| Formula | Space group | System | Method | Remark | Highest phonon wavenumber at q = 0 (without LO–TO splitting) [1/cm] | observed |
|---|---|---|---|---|---|---|
| Nb7Ir | I4/mmm | at the lattice parameters of V7Ir | DFT (PBEsol) | without LO-TO splitting | 363 | - |
| YCrF6 | R-3 | -3% biaxial strain in the (0001) plane | PET-OMat-S (machine-learned potential) | without LO-TO splitting | 602 | - |
| Ti6IrBi | Pm-3 | - | HSE06 hybrid DFT | without LO-TO splitting | 348 | - |
| BeCd3S2Se2 | R3m | - | r2SCAN meta-GGA | without LO-TO splitting | 592 | - |
| YLu2F3Br6 | C2/m | +1% [001] uniaxial strain | r2SCAN+D3(BJ) | without LO-TO splitting | 521 | - |
| Sc2Te | I4/mmm | +3% equibiaxial strain in (001) | PET-OMat-S (machine-learned potential) | without LO-TO splitting | 251 | - |
| orthorhombic antimony selenide | Pnma | +1% [001] uniaxial strain | rVV10 | without LO-TO splitting | 206 | unstrained Sb2Se3 (orthorhombic Pbnm, Pnma): highest zone-centre phonon = 213.3 cm⁻¹ (single crystal, Raman spectroscopy) |
| AuZn5 | P-62m | -1.5% equibiaxial strain in (0001) | r2SCAN meta-GGA | without LO-TO splitting | 201 | - |
| SrAs2Sc2O7 | R32 | - | MACE-MPA-0 (machine-learned potential) | without LO-TO splitting | 797 | - |
| Mg3S2Se | R3m | - | r2SCAN meta-GGA | without LO-TO splitting | 372 | - |
| RbLiCu2Br4 | I222 | - | vdW-DF-C09 | without LO-TO splitting | 303 | - |
| HgTe | F-43m | +1% uniaxial strain along [111] | PET-OMAD-S+D3(BJ) (machine-learned potential) | without LO-TO splitting | 120 | HgTe (zinc blende, F-43m): highest zone-centre phonon = 116 cm⁻¹ (film, 1.5 K, resonant Raman scattering) |